First-principles data

Formula & Space group & System & Functional & Remark & Result & expt. \\
\hline
Co & Fm-3m & - & DFT-PBE & doubtful & electronic density of states near the Fermi level (within about 0.4 eV) 2.245 states/eV per atom & - \\
monoclinic O4 Si1 Sn1 & P2 & - & PBE+D3(BJ) & doubtful: it includes the strain energy of another functional's geometry & formation energy from the elements -2.10 eV per atom & - \\
orthorhombic perovskite SrRuO$_3$ & - & -2.4% biaxial strain in the (100) plane & DFT-r2SCAN & - & lattice parameter a 5.713 Å; lattice parameter b 7.662 Å; lattice parameter c 5.434 Å; density 6.610 g/cm³; average nearest-neighbor distance ⟨d$_{NN}$⟩ 2.069 Å; min. Ru–1NN distance 1.933 Å & SrRuO3 (Pnma): a = 5.535, b = 7.85, c = 5.571 Å (powder X-ray diffraction, on the paper's own axes); unstrained SrRuO3 (orthorhombic, Pnma): density 6.484 g/cm³ \\
BAl3N4 & C2/m & - & GLLB-SC & - & harmonic mean of the directional hole effective masses 1.009 m0 & - \\
O3-type NaCrS$_2$ & R$\bar{3}$m & -2% biaxial strain in the (0001) plane & DFT-PBEsol & - & frequency of the lowest Γ-point optical mode (negative values denote imaginary frequencies) 142.9 cm⁻¹ & - \\
monoclinic F1 O2 Rb1 S1 & P2$_1$/m & -1% biaxial strain in the (001) plane & PBEsol+D3 & - & volume 17.5 Å^3/atom & unstrained F1 O2 Rb1 S1 (P21/m): volume 19.16 Å³/atom (diffraction) \\
orthorhombic Al1 In1 P1 Sb1 & Pmm2 & -3% uniaxial strain along [001], other dimensions held & DFT-PBEsol & - & average nearest-neighbor distance ⟨d$_{NN}$⟩ 2.497 Å; min. P–1NN distance 2.412 Å; longest P–neighbour distance in the first coordination sphere 2.555 Å & - \\
hexagonal O2 W1 & P6$_3$/mmc & - & PET-MAD-S 1.6+D3(BJ) (machine-learned potential) & - & Hill shear modulus 59.63 GPa; VRH Young's modulus 146.4 GPa; elastic constant C$_{11}$ 463.3 GPa; elastic constant C$_{12}$ 131.4 GPa; elastic constant C$_{13}$ 1.73 GPa; elastic constant C$_{33}$ 47.03 GPa & - \\
hexagonal Mo1 Re1 Te4 & P$\bar{6}$m2 & - & DFT (LDA) & doubtful: it includes the strain energy of another functional's geometry & formation energy from the elements 0.02 eV per atom & - \\
orthorhombic Ge3 Si4 Sn3 & Imm2 & +0.75% biaxial strain in the (001) plane & DFT-PBEsol & - & electronic density of states near the Fermi level (within about 0.2 eV) 0.068 states/eV per atom; E(ε) − E(0) 0.908 meV/atom; half-trace of the in-plane stress tensor (compression negative) 0.787 GPa & - \\
monoclinic Ge1 Pt4 Si3 & Pm & -3.6% biaxial strain in the (100) plane, other dimensions held & DFT (LDA) & - & electronic density of states near the Fermi level (within about 0.2 eV) 0.235 states/eV per atom; E(ε) − E(0) 58.87 meV/atom; half-trace of the in-plane stress tensor (compression negative) -19.11 GPa & - \\
alpha-Fe & - & - & DFT-PBEsol & - & bulk modulus K 219 GPa & bulk modulus 168 GPa (α, 300 K) \\
tetragonal Hf1 O6 Sr2 Ti1 & I4/m & - & DFT-PBEsol & - & frequency of the lowest Γ-point optical mode (negative values denote imaginary frequencies) -28.18 cm⁻¹ & - \\
trigonal As1 Bi7 Se4 & P3m1 & - & GFN1-xTB (tight binding) & without LO-TO splitting & maximum zone-center phonon frequency (no LO-TO splitting) 184 cm⁻¹ & - \\
PtNi3Al4 & P4/mmm & +1.6% biaxial strain in the (001) plane & DFT-PBEsol & doubtful: it includes the strain energy of another functional's geometry & E(ε) − E(0) 3.601 meV/atom & - \\
NaMnP & P4/nmm & - & DFT-PBE & - & net spin moment 0.46 Bohr magnetons per atom & - \\
rock-salt MgSe & - & - & GW (G0W0 from PBE) & - & calculated minimum direct band gap 3.699 eV & MgSe (zinc blende, F-43m): band gap 4.05 eV (300 K) \\
monoclinic Mg1 O7 Zn6 & C2/m & -2.4% uniaxial strain along [010] & DFT-PBEsol & doubtful & harmonic mean of the directional hole effective masses 0.861 m0 & - \\
trigonal B1 Ga1 Sb2 & P3m1 & - & DFT-PBEsol & - & formation energy from the elements 0.29 eV per atom & - \\
In2TeSe & Cm & -0.8% uniaxial strain along [100] & PBE+D3(BJ) & - & longest In–neighbour distance in the first coordination sphere 2.849 Å; mean transverse strain ε$_{trans}$ 0.229 % & - \\
orthorhombic F4 Fe1 Mg1 & Cmmm & - & DFT-PBE & without LO-TO splitting & maximum zone-center phonon frequency (no LO-TO splitting) 479 cm⁻¹ & - \\
monoclinic Co1 Fe5 Mn1 & Cm & +1% biaxial strain in the (100) plane & DFT-PBE & - & longest Co–neighbour distance in the first coordination sphere 2.480 Å; strain perpendicular to the (100) plane -0.624 % & - \\
tetragonal Al1 Ga1 P2 & P$\bar{4}$m2 & +1.5% biaxial strain in the (001) plane & DFT-PBE & - & E(ε) − E(0) 3.666 meV/atom; half-trace of the in-plane stress tensor (compression negative) 1.882 GPa & - \\
monoclinic As1 Bi1 O4 Y4 & C2/m & - & MACE-MPA-0 (machine-learned potential) & - & Hill shear modulus 28.15 GPa; VRH Young's modulus 76.02 GPa; Poisson's ratio (Voigt–Reuss–Hill average) 0.350; longitudinal wave velocity of the polycrystalline aggregate 4.522 km s⁻¹; polycrystalline transverse sound velocity 2.170 km s⁻¹; Debye characteristic temperature from elastic data 269.7 K & - \\
rhombohedral Pb1 Si6 Sn1 & R3m & - & GFN1-xTB (tight binding) & - & elastic constant C$_{44}$ 13.66 GPa; Poisson's ratio (Voigt–Reuss–Hill average) 0.370; longitudinal wave velocity of the polycrystalline aggregate 3.913 km s⁻¹; polycrystalline transverse sound velocity 1.775 km s⁻¹; Debye characteristic temperature from elastic data 204.8 K & - \\
cubic F6 Si1 Tl2 & Fm$\bar{3}$m & - & SevenNet-0 (machine-learned potential) & - & volume 18.0 Å^3/atom & - \\
tetragonal Ca1 O6 Sr1 Zr2 & I$\bar{4}$2m & -2% uniaxial strain along [001] & DFT-PBEsol & - & lattice parameter a 5.710 Å; lattice parameter c 8.122 Å; density 5.094 g/cm³; average nearest-neighbor distance ⟨d$_{NN}$⟩ 2.151 Å; min. O–1NN distance 2.030 Å; longest O–neighbour distance in the first coordination sphere 2.095 Å & - \\
Cu1 O1 & - & 2D slab, on the lattice of SnO & DFT-PBE & - & WF 4.00 eV & - \\
FeCuSi4 & R-3m & - & PET-OMat-S (machine-learned potential) & - & elastic constant C$_{44}$ 52.40 GPa & - \\
ThCr2Si2-type Co2PrSi2 & - & (001) in-plane biaxial strain of +1.6% & CHGNet 0.3.0 (machine-learned potential) & - & volume 15.9 Å^3/atom & - \\
trigonal Al2 La1 Lu1 O6 & P$\bar{3}$m1 & - & DFT-HSE06 & - & calculated band gap 4.95 eV & - \\
monoclinic Pt1 Re1 Se2 Te2 & Pm & - & r2SCAN+rVV10 & - & lattice parameter a 5.684 Å; lattice parameter b 3.577 Å; lattice parameter c 6.861 Å; density 9.471 g/cm³; average nearest-neighbor distance ⟨d$_{NN}$⟩ 2.554 Å; cell angle beta (conventional cell) 93.29 ° & - \\